{"formula": "BiPd3", "sg": "Pmma", "case": "neutral Pd vacancy defect (VPd) (site 2 of 4), 32 atoms per supercell", "xc": "PBEsol+DMFT", "largest local d moment surviving at long times in the paramagnet [μ_B]": 0.017, "instantaneous d-shell moment (maximum over sites) [μ_B]": 0.656}
{"formula": "Zn3PtSr2Ge4", "sg": "P-4m2", "case": "neutral Zn vacancy defect (VZn) (5-fold site), 30 atoms per supercell", "xc": "DFT (PBEsol)", "density of states within about 0.4 eV of the Fermi energy [states/eV per atom]": 0.382}
{"formula": "HfZr2TiSi4O16", "sg": "P-4m2", "xc": "HSE06 hybrid DFT", "optical absorption threshold at 10 per micron [eV]": 4.790, "reflectance R at λ = 589 nm [%]": 10.07, "RI at 589 nm": 1.930, "optical constant k at λ = 589 nm": 0.000, "RI at 193 nm": 2.089, "optical constant k at λ = 193 nm": 0.306}
{"formula": "Ag2CoSc3", "sg": "Cmmm", "case": "neutral Ag vacancy defect (VAg) (next to 6 Ag and 8 Sc), 36 atoms per supercell", "xc": "MS-B86bl", "density of states within about 0.4 eV of the Fermi energy [states/eV per atom]": 0.756}
{"formula": "Ga2Zn7Sc3", "sg": "C2/m", "case": "(1 0 0) surface, 12.7-Å-thick slab", "xc": "DFT (PBEsol)", "surface energy γ [J/m²]": 1.21}
{"formula": "ordered Zr0.75Ti0.25Te2", "sg": "C2/m", "case": "neutral Te vacancy defect (VTe) (site 3 of 4), 24 atoms per supercell", "xc": "r2SCAN+D3(BJ)", "density of states within about 0.4 eV of the Fermi energy [states/eV per atom]": 0.466}
{"formula": "β-beryllium oxide", "case": "Se at the Be position (SeBe), 1 out of 16", "xc": "r2SCAN meta-GGA", "substitution energy [eV]": 10.70}
{"formula": "Al2CuCo", "sg": "Cmme", "xc": "DFT (PBEsol)", "density of states within about 0.4 eV of the Fermi energy [states/eV per atom]": 0.161, "Voigt–Reuss–Hill shear modulus [GPa]": 93.55, "E_Hill [GPa]": 234.9, "Poisson's ratio ν_H in the Hill approximation": 0.256, "isotropic aggregate V_P [km s⁻¹]": 6.867, "transverse sound velocity v_t of the polycrystalline aggregate [km s⁻¹]": 3.934}
{"formula": "FeB", "sg": "Cmcm", "xc": "DFT (PBEsol)", "remark": "doubtful", "lattice parameter along the a axis [Å]": 2.835, "experiment": "a = 2.951, b = 7.564, c = 2.953 Å (powder, X-ray diffraction, on the paper's own axes)"}
{"formula": "SiO2", "sg": "P21/c", "xc": "HSE06 hybrid DFT", "computed maximum gap around the Fermi energy [eV]": 7.584, "computed E_gap (HOMO-LUMO) [eV]": 7.584, "experiment": "SiO2 (phase not stated): band gap 9.0 eV (300 K)"}
{"formula": "La5Si2Te", "sg": "Fmmm", "xc": "MN15-L", "density of states within about 0.4 eV of the Fermi energy [states/eV per atom]": 1.153}
{"formula": "Pd4Se2Te3S3", "sg": "P1", "xc": "r2SCAN+rVV10", "remark": "doubtful: it includes the strain energy of another functional's geometry", "E_form [eV per atom]": -0.27}
{"formula": "Bi3Mg4Rb", "sg": "P4/mmm", "case": "neutral Mg vacancy defect (VMg), 32 atoms per supercell", "xc": "DFT (PBEsol)", "computed maximum gap around the Fermi energy [eV]": 0.347, "computed E_gap (HOMO-LUMO) [eV]": 0.000}
{"formula": "VNb3", "sg": "Fm-3m", "case": "(1 1 0) surface, 6.8-Å-thick slab", "xc": "HLE17", "computed E_g [eV]": 0.00}
{"formula": "GeSi2", "sg": "Pmna", "case": "(001) surface, 8.3 Å film, hydrogen-capped", "xc": "HSE06 hybrid DFT", "computed smallest valence-to-conduction band gap at the same k-point [eV]": 1.974}
{"formula": "Cu2Ag", "sg": "P-3m1", "case": "(11-20) surface, 4.0-Å-thick slab", "xc": "HSE06 hybrid DFT", "computed E_g [eV]": 0.00}
{"formula": "tantalum dioxide", "sg": "P21/c", "case": "(0 1 0) surface, 7.2-Å-thick slab", "xc": "HSE06 hybrid DFT", "electron affinity [eV]": 3.53}
{"formula": "ordered Ba0.8Ca0.2Te", "sg": "R-3m", "case": "(11-20) surface, 7.2-Å-thick slab", "xc": "r2SCAN meta-GGA", "ionization energy [eV]": 3.82}
{"formula": "SrScAgSSe2", "sg": "Cmcm", "xc": "DFT-LDA", "remark": "doubtful: it includes the strain energy of another functional's geometry", "E_form [eV per atom]": -1.50}
{"formula": "Sn2HgPbSe4", "sg": "Cccm", "xc": "PET-OMAD-S (machine-learned potential)", "Debye temperature from elastic constants [K]": 166.9}
{"formula": "Al3MnZr3Si2", "sg": "P-62m", "case": "neutral Mn-on-Si antisite defect (MnSi), 27 atoms per supercell", "xc": "MGGAC", "density of states within about 0.4 eV of the Fermi energy [states/eV per atom]": 0.585}
{"formula": "GaCoRuZr", "sg": "F-43m", "case": "neutral Zr-on-Ga antisite defect (ZrGa), 32 atoms per supercell", "xc": "r2SCAN meta-GGA", "mean outward relaxation of the nearest neighbours around the defect [Å]": -0.003, "maximum host-atom displacement [Å]": 0.069}
{"formula": "Nb3In", "sg": "P4/mmm", "xc": "DFT (PBEsol)", "remark": "doubtful", "mean carrier speed at the Fermi energy [10⁵ m/s]": 3.230}
{"formula": "Pd2Nb", "sg": "Fmmm", "xc": "r2SCAN+SOC", "density of states within about 0.4 eV of the Fermi energy [states/eV per atom]": 0.603}